First-principles data

Task: estimate the r2SCAN+rVV10 result for InTi3B (Pm-3m, #221).
Answer: volume 16.0 Å³/atom

Task: estimate the r2SCAN+rVV10 result for the (102) surface plane of ordered Hg0.75Cd0.25S (I-42m, #121).
Answer: surface energy 0.42 J/m2

In the lab, BaO (Fm-3m) shows a smallest direct gap of 3.98 eV (NaCl type, single crystal, 2 K, direct gap at X point).
Q: What does HSE06 hybrid DFT give for rock-salt BaO (Fm-3m)?
A: The theoretical least direct gap is 3.27 eV.

Task: estimate the r2SCAN+rVV10 result for Tl2TeS3 (Pnma).
Answer: density 6.44 g/cm³, energy above competing phases -34 meV/atom and cohesive energy 3.02 eV/atom

Task: estimate the the study of a defect (r2SCAN, against HSE06's band edges) result for the point defect Au_Hg in In2HgCu2S5 (Cm, #8).
Answer: defect's formation energy in mid-gap, under the growth that favours it 0.69 eV

Q: What does r2SCAN meta-GGA give for alpha-ZrSb2?
A: The density is 7.48 g/cm³, the energy above competing phases is -18 meV/atom, the cohesive energy is 4.23 eV/atom and the states at Fermi level is 0.17 per eV per atom.

Task: estimate the r2SCAN meta-GGA result for interstitial Be in Zr3Ge (P42/n).
Answer: binding energy of one added Be atom -0.94 eV, volume that one added Be atom takes up 10.6 Å³ and change of the cell's net moment with one Be atom added 0.00 μB

Experimentally, W2CuTmO8 (P2/c) has a volume of 12.11 Å³/atom (diffraction).
Q: What does r2SCAN meta-GGA give for W2CuTmO8 (P2/c, #13)?
A: The volume is 11.9 Å³/atom.

Task: estimate the HSE06+D3 result for InCu2BSe4 (I-4, #82).
Answer: theoretical least direct gap 1.94 eV, theoretical band gap with spin-orbit coupling 1.84 eV, density 5.93 g/cm³ and energy above competing phases 24 meV/atom

Task: estimate the r2SCAN meta-GGA result for the (213) surface plane of BeCd4Mg11Te16 (I-42m, #121).
Answer: surface energy 0.51 J/m2

Q: What does r2SCAN+rVV10 give for orthorhombic CaTiO3 (Pnma)?
A: The magnetic moment is 0.00 μB/atom.

Q: What does r2SCAN+rVV10 give for the (10-11) surface plane of Sn2Ba3 (R-3, #148)?
A: The surface energy is 0.58 J/m2.

Task: estimate the r2SCAN+rVV10 result for ordered ZnSiSb0.5As1.5 (C2, #5).
Answer: formation energy -0.18 eV/atom

Task: estimate the r2SCAN+rVV10 result for MnLaSbO (P4/nmm, #129).
Answer: density 6.47 g/cm³, energy above competing phases -103 meV/atom and cohesive energy 5.38 eV/atom

Task: estimate the r2SCAN meta-GGA result for a neutral N vacancy in LaFe2AsN (Cmcm) (N-rich).
Answer: formation energy 3.09 eV

Task: estimate the r2SCAN meta-GGA result for LaMgNi2Pb2 (P-3m1).
Answer: density 8.94 g/cm³, energy above competing phases 99 meV/atom, cohesive energy 3.74 eV/atom and states at Fermi level 0.51 per eV per atom

Task: estimate the r2SCAN meta-GGA result for ScRa5O6 (C2/m, #12).
Answer: shear modulus 36 GPa and Young's modulus 91 GPa

Q: What does r2SCAN meta-GGA give for the (210) surface plane of NiNbP (Pnma, #62) (non-spin-polarized)?
A: The surface energy is 1.76 J/m2.

Task: estimate the the study of a defect in HSE06 (with r2SCAN's lattice and size correction) result for N vacancy in ZnGa2GeN4 (I-42m).
Answer: defect's donor level by HSE06, below the conduction-band bottom 0.23 eV and defect's deepest level by HSE06, from the nearer band edge 0.29 eV

Task: estimate the DFT (PBEsol) result for ordered Ba1.5Ca0.5Zn (P4mm, #99).
Answer: shear modulus 12 GPa and Young's modulus 29 GPa

Task: estimate the r2SCAN meta-GGA result for Co2Fe2Ge (R-3m, #166).
Answer: formation energy -0.13 eV/atom

Task: estimate the DD-RSH-CAM result for Hf2Er2O7 (Fd-3m, #227) (remark: 4f levels left out).
Answer: theoretical excess of the least direct gap over the band gap by DD-RSH-CAM 0.04 eV

Task: estimate the r2SCAN meta-GGA result for Zn11Hf3 (Immm, #71).
Answer: bulk modulus 118 GPa

Task: estimate the HSE06 hybrid DFT result for LuO2H (R-3m, #166).
Answer: magnetic moment 0.00 μB/atom

Task: estimate the r2SCAN meta-GGA result for HoSbO4 (P-1, #2).
Answer: density 7.83 g/cm³ and energy above competing phases -85 meV/atom

Q: What does r2SCAN meta-GGA give for the (011) surface of CuRhSnS4 (Imma) (remark: may be polar)?
A: The surface energy is 0.58 J/m2.

Task: estimate the DFT (PBEsol) result for Cu16HoBa7O16 (I-42m, #121).
Answer: formation energy -1.37 eV/atom

Task: estimate the r2SCAN+rVV10 result for the (100) surface plane of TaInF6 (Fm-3m, #225).
Answer: semilocal electron affinity 3.21 eV and semilocal ionisation energy 7.10 eV

Q: What does r2SCAN meta-GGA give for the (010) surface plane of ε-SnCu3 (Cmcm, #63)?
A: The work function is 4.55 eV.

Q: What does r2SCAN meta-GGA give for magnetoplumbite-type Al12CaO19?
A: The volume is 9.1 Å³/atom.

Task: estimate the the study of a molecule's splitting in DFT (r2SCAN, on a path from the gas that only a learned potential relaxed) result for the (201) surface plane of InPd2La2 (P4/mbm, #127) (remark: on (201)).
Answer: barrier to splitting gaseous H2S in r2SCAN 0.00 eV

Task: estimate the r2SCAN, without spin-orbit coupling, over all directions result for AgNa15Rb8Sb8Se32 (I-4, #82).
Answer: electron effective mass 0.85 m_e